In experiments on IrO2 (P42/mnm), the volume is 10.68 Å³/atom (diffraction). When anatase IrO2 is calculated with r²SCAN, the mean atomic volume is 12.1 Å3/atom.

As measured, TiO2 (rutile, P42/mnm) has a formation enthalpy of -944 kJ/mol (298 K). When ramsdellite TiO2 is calculated with r²SCAN+rVV10, the E_f is -3.32 eV/atom.

When vacancy-ordered double perovskite K2PdBr6 is calculated with HSE06+D3, the E_f is -1.07 eV/atom.

Experimentally, NbTe2 (C2/m) has a volume of 26.20 Å³/atom (diffraction). We ran r²SCAN on 1T-NbTe2 and found that its mean atomic volume is 28.6 Å3/atom.